PBE predicts that ThCr2Si2-type SrCo₂P₂ has a DOS within ~0.2 eV of E_F of 0.686 states/eV per atom, a spin polarisation near the Fermi level of 32.17 % and a largest single-site spin moment (m_max) of 0.350 μ_B.

PBE gives Zn substituting for Pt in L12 PtNi3 (Pm-3m) (1 in 8) a DOS within ~0.4 eV of E_F of 1.501 states/eV per atom, a spin polarisation near the Fermi level of -52.50 %, a net spin magnetization integrated over the cell of 16.9 μ_B and a largest single-site spin moment (m_max) of 0.634 μ_B.

WC predicts that P replacing O (next to 2 Ta) in orthorhombic Ba₂ScTaO₆ (Amm2) (1-in-18 replacement) has a net spin magnetization integrated over the cell of 1 μ_B and a largest single-site spin moment (m_max) of 0.668 μ_B.

PBE gives trigonal Sn₄Cu₃Au (P3̄m1) a density of 8.772 g/cm3, a mean NN distance of 2.652 Å, an a of 4.255 Å, a lattice parameter c of 10.41 Å, an avg. distance from Cu to its 8 NNs of 2.708 Å and an avg. distance from Au to its 8 NNs of 2.825 Å.

revTPSS predicts that the (100) surface of SiO2 (P21) (4.4 Å film) has a calculated minimum vertical band gap of 5.833 eV. In experiments on bulk SiO2 (P42/mnm), the optical gap is 8.75 eV (single crystal, 290 K, optical absorption threshold).

LDA gives Al4AsSb3 (Cm) (remark: doubtful: it includes the strain energy of another functional's geometry) a ΔE_f of -0.25 eV per atom.

MACE-MPA-0 (machine-learned potential) gives monoclinic magnesium metastannate (MgSnO₃) (Cm) a ΔE_f of -2.12 eV per atom.

HSE06@PBE gives a nanosheet of orthorhombic germanium monosulfide (Pnma) (2 monolayers) an ionization energy of 5.30 eV. In experiments on GeS (orthorhombic (GeS-type, Pnma)), the ionisation energy is 5.7 eV (photoemission).

r2SCAN gives orthorhombic ZrTiLi₂ (Imma) a calculated VBM–CBM gap of 0.00 eV.

GLLB-SC predicts that a nanosheet of portlandite CaH₂O₂ (1L nanosheet) has a calculated minimum vertical band gap of 9.312 eV.

PBE gives the (001) surface of MoTe2 (Pa-3) (13.5 Å film) (remark: doubtful: the cells may differ in a second way, such as a distortion that only some of them made, so their differences needn't come from the stated change) a surface energy of -0.14 J/m^2.

PBEsol gives Ge replacing Pt in rhombohedral LiPtF₆ (R3̄) (1-in-4 replacement) a substitutional energy of -3.87 eV.

PBE gives the (100) surface of TaNbP2 (Imm2) (9.9 Å film) an E_vac − E_F of 4.65 eV.

PBEsol predicts that Ni replacing Fe (4-fold site) in cubic ferrosoferric oxide (1-in-12 replacement) has an a of 8.247 Å, a mean dopant–neighbour distance over the 4 closest atoms of 1.868 Å and a relative change in volume per atom of -0.726 %.

HSE06@PBE predicts that the (11-20) surface of Al2CS (P3m1) (3.4 Å film) has a calculated VBM–CBM gap of 2.73 eV.

r2SCAN predicts that tetragonal calcium tungsten oxide (CaWO₄) (I4₁/a) (remark: doubtful: it includes the strain energy of another functional's geometry) has a ΔE_f of -2.84 eV per atom. In the lab, CaWO4 (I41/a) shows a formation enthalpy of -1645.2 kJ/mol (single crystal, 298 K).

PBE+D3(BJ) gives trigonal AlGaAs₂(112̄0) surface (P3m1) (film 12.0 angstroms in thickness) a calculated VBM–CBM gap of 1.23 eV.

r2SCAN predicts that In2GaAl3As6 (C2/m) has an a of 14.49 Å, a b of 3.774 Å and a lattice parameter c of 9.151 Å.

AM05 predicts that orthorhombic Si₃C₂Ge (Pmm2) has a DOS within ~0.4 eV of E_F of 0.133 states/eV per atom.

PBE gives hexagonal PdNi(112̄0) surface (P6̄m2) (film 6.8 angstroms in thickness) a surface energy of 1.58 J/m^2.

optB88-vdW predicts that 1T-TiSe2 (P-3m1) has a volume of 22.7 Å³/atom. In the lab, it shows a volume of 21.60 Å³/atom (diffraction).

PBEsol predicts that rhombohedral PbCdSSe(112̄0) surface (R3m) (film 6.1 angstroms in thickness) has an ionization energy of 5.03 eV.

PBEsol predicts that a neutral Sb-on-Pd antisite defect in NiAs-type palladium antimonide (antimony-rich, 32 atoms/cell) has a formation energy of 1.22 eV.

PET-OMat-S (machine-learned potential) predicts that Ga substituting for Si (next to 4 Ge, 3 Nb, 1 Si and 2 W) in NbWGeSi3 (Pm) (1 in 12) has a substitutional energy of 0.75 eV.

PBE predicts that Cd replacing Li in trigonal LN (1-in-8 replacement) has a substitutional energy of 3.84 eV.

LDA predicts that Hf2ZrS6 (R-3) has a hole effective mass (harmonic mean over directions) of 0.537 m₀.

PBE gives monoclinic Pb₅S₄Se(100) surface (C2/m) (film 18.5 angstroms in thickness) an ionization energy of 4.57 eV.

PBE gives Ga replacing Sn in monoclinic SnGeSiN₄ (Cc) (1-in-4 replacement) (remark: doubtful: it includes the strain energy of another functional's geometry) a substitutional energy of -0.23 eV.

LDA gives tetragonal CsMn₂P₂(101) surface (I4/mmm) (film 3.7 angstroms in thickness) (remark: doubtful: it includes the strain energy of another functional's geometry) a surface energy of 1.15 J/m^2.

r2SCAN predicts that trigonal Ga₂Al₂Sb₃As (P3m1) (remark: doubtful: it includes the strain energy of another functional's geometry) has a ΔE_f of -0.28 eV per atom.

optB88-vdW gives trigonal Sn₃Ge₄Si₅ (P3m1) a calculated ε(lowest unoccupied) − ε(highest occupied) of 0.062 eV.

r2SCAN+rVV10 predicts that a nanosheet of rhombohedral BiSbSeTe₂ (R3m) (3 monolayers) (remark: doubtful) has an ionization energy of 4.31 eV.